Computed values

HfPdTe4 in P2/m, No. 10 | rVV10 | bulk modulus 37 GPa
ordered Mg0.5Cd0.25Zn0.25S in Cm, No. 8 | MACE-MPA-0 (machine-learned potential) | bulk modulus 57 GPa
PdNi3Ag2Sn2 in Pm, No. 6 | SevenNet-0 (machine-learned potential) | bulk modulus 121 GPa
Ti8Al2C3N3 in P3m1, No. 156 | PET-OMat-S (machine-learned potential) | bulk modulus 178 GPa
rock-salt InN in Fm-3m | DFT (PBE) | bulk modulus 156 GPa [experiment: bulk modulus = 163 GPa (rock-salt, high-pressure phase, zero-pressure value, energy-dispersive XRD)]
Pd2Zn3 in P4/mmm | PET-OMat-S (machine-learned potential) | bulk modulus 114 GPa
TaNbN2 in P-6 | PET-OMAD-S (machine-learned potential) | bulk modulus 280 GPa
ordered Sn1.5Si1.5N4 in C2, No. 5 | SevenNet-0 (machine-learned potential) | bulk modulus 153 GPa
Ga4Al4N7As in Pm, No. 6 | PET-OMat-S (machine-learned potential) | bulk modulus 150 GPa
L21 Ni2ZnGe | r2SCAN meta-GGA | bulk modulus 176 GPa
InTe in R3m | optB88-vdW | bulk modulus 21 GPa [experiment: InTe (I4/mcm): bulk modulus = 28.7 GPa (high-pressure diffraction)]
MoFe2Al in Fm-3m, No. 225 | MACE-MPA-0 (machine-learned potential) (remark: not the ground state) | bulk modulus 212 GPa
FeSi in P213, No. 198, on the lattice of RuSi | SevenNet-l3i5 (machine-learned potential) | bulk modulus 35 GPa [experiment: unstrained FeSi (P213): bulk modulus = 178 GPa (X-ray diffraction in a diamond anvil cell)]
Na2Hf3Cl8 in R3m, No. 160 | PET-MAD-S 1.6 (machine-learned potential) | bulk modulus 36 GPa
RuIrCuAl in P4mm, No. 99 | SevenNet-l3i5 (machine-learned potential) | bulk modulus 212 GPa
RuFe3C4 in R3, No. 146 | PET-OMat-S (machine-learned potential) | bulk modulus 200 GPa